According to HSE06, ZrRuFeSi [F-43m] (remark: without LO-TO splitting) has a highest Γ-point phonon frequency of 282 1/cm.
According to PBEsol, ordered InAs<sub>0.25</sub>P<sub>0.25</sub>Sb<sub>0.5</sub> [Cm, no. 8] (strained +1.2% in shear between [010] and [100]) (remark: without LO-TO splitting) has a highest Γ-point phonon frequency of 299 1/cm.
According to HISS, ordered BiSbS<sub>0.5</sub>Te<sub>2.5</sub> [R3m, no. 160] has a calculated lowest direct bandgap of 0.786 eV.
According to MACE-MPA-0 (machine-learned potential), TiVSi<sub>2</sub> [Immm, no. 71] has a frequency of the lowest Γ-point optical mode (negative values denote imaginary frequencies) of 107.3 1/cm.
At the r2SCAN level, Nb2Mo [P4/mmm] shows a unit-cell edge length a of 3.234 Å, a lattice constant c of 9.811 Å, a calculated density of 9.120 g cm⁻³, a mean nearest-neighbour distance of 2.792 Å and an average distance between Nb and its 8 nearest neighbours of 2.824 Å.
According to PBEsol, ordered Sc<sub>3</sub>Pd<sub>2</sub>Al<sub>0.5</sub>In<sub>0.5</sub> [I4/mmm, no. 139] has a V/N of 18.5 Å³/atom.
At the LDA level, In4Se5S [Cm] (remark: doubtful: the gap is so narrow that the bands may be crossed or inverted) shows a calculated lowest direct bandgap of 0.246 eV.
According to HISS, SiGe<sub>4</sub>C [P3m1, no. 156] has a DOS within ~0.2 eV of E<sub>F</sub> of 0.036 states/eV per atom.
According to PBEsol, L12 VPt<sub>3</sub> ([111] axis strained uniaxially by -1%) (remark: doubtful) has a total magnetic moment per atom of 0.31 Bohr magnetons per atom. Measurements on unstrained VPt3 (Pm-3m) find a saturation moment per atom of 0.025 μB (4.2 K, high-field magnetization to 150 kOe).
According to PET-OMAD-S (machine-learned potential), Ge<sub>3</sub>Al<sub>5</sub> [Cmmm, no. 65] (remark: without LO-TO splitting) has a highest Γ-point phonon frequency of 270 1/cm.
According to PBEsol, MgCuAl [Imma, no. 74] (at 10 GPa) (remark: without LO-TO splitting) has a highest Γ-point phonon frequency of 507 1/cm.
At the r2SCAN level, CdZn<sub>2</sub>S<sub>3</sub> [Imm2, no. 44] shows a V/N of 21.3 Å³/atom.
At the vdW-DF level, TiFeCoSi [F-43m] (+0.75% biaxial strain in the (001) plane) shows a DOS within ~0.2 eV of E<sub>F</sub> of 0.493 states/eV per atom, an average electron speed at the Fermi level of 2.181 10⁵ m/s, a spin polarization ratio near the Fermi energy of 98.70 % and a largest on-site spin moment of 0.596 μ_B.
At the HSE06 level, Nb<sub>5</sub>Ga [P2/m, no. 10] shows a calculated band gap of 0.00 eV.
According to LDA, hexagonal InGaO<sub>3</sub> [P6<sub>3</sub>/mmc, no. 194] ([11-20] axis strained uniaxially by -0.75%) has a calculated lowest direct bandgap of 1.829 eV. As measured, unstrained InGaO3 (β-Ga2O3 type, C2/m) has a band gap of 3.3 eV (approximate).
At the HSE06 level, ordered Mg<sub>0.2</sub>Cd<sub>0.8</sub>O [I-4, no. 82] shows a calculated band gap of 1.63 eV.
According to MS-PBEl, Sc<sub>3</sub>Au<sub>2</sub>Zn [P4/mmm, no. 123] has a DOS within ~0.2 eV of E<sub>F</sub> of 0.628 states/eV per atom.
At the HSE06 level, WCu [P-1, no. 2] (remark: doubtful: it includes the strain energy of another functional's geometry) shows an E<sub>form</sub> of 0.51 eV atom⁻¹.
According to PBEsol, LaOsSi<sub>3</sub> [I4mm, no. 107] (-3% isotropic strain within the (001) plane) has a V/N of 17.3 Å³/atom.
At the HSE12+SOC level, MgLaAgSi<sub>2</sub> [I-4m2, no. 119] shows a calculated band gap of 0.00 eV.
At the r2SCAN level, Cd4ZnS4Se [R3m] (+1.2% biaxial strain in the (0001) plane) shows a frequency of the lowest Γ-point optical mode (negative values denote imaginary frequencies) of 29.26 1/cm, a mean high-frequency relative permittivity of 5.705 and a direction-averaged n(0) of 2.389.
According to PBEsol, monoclinic tungsten diphosphide has a ρ(300 K) of 45.2 micro-ohm cm.
According to PET-MAD-S 1.6 (machine-learned potential), BaCu<sub>2</sub>TiS<sub>3</sub>Se [P1, no. 1] has a Hill-averaged shear modulus G<sub>H</sub> of 21.53 GPa, an aggregate Young's modulus Y (VRH) of 55.82 GPa, a Voigt-Reuss-Hill Poisson ratio ν<sub>VRH</sub> of 0.296, a speed of sound (longitudinal, polycrystalline) of 4.145 km s⁻¹, a transverse acoustic velocity v<sub>T</sub> in polycrystalline form of 2.231 km s⁻¹ and an elastic Debye temperature θ<sub>D</sub> of 259.3 K.
According to HSE06, KMgN3O6 [R3] has a calculated lowest direct bandgap of 4.599 eV.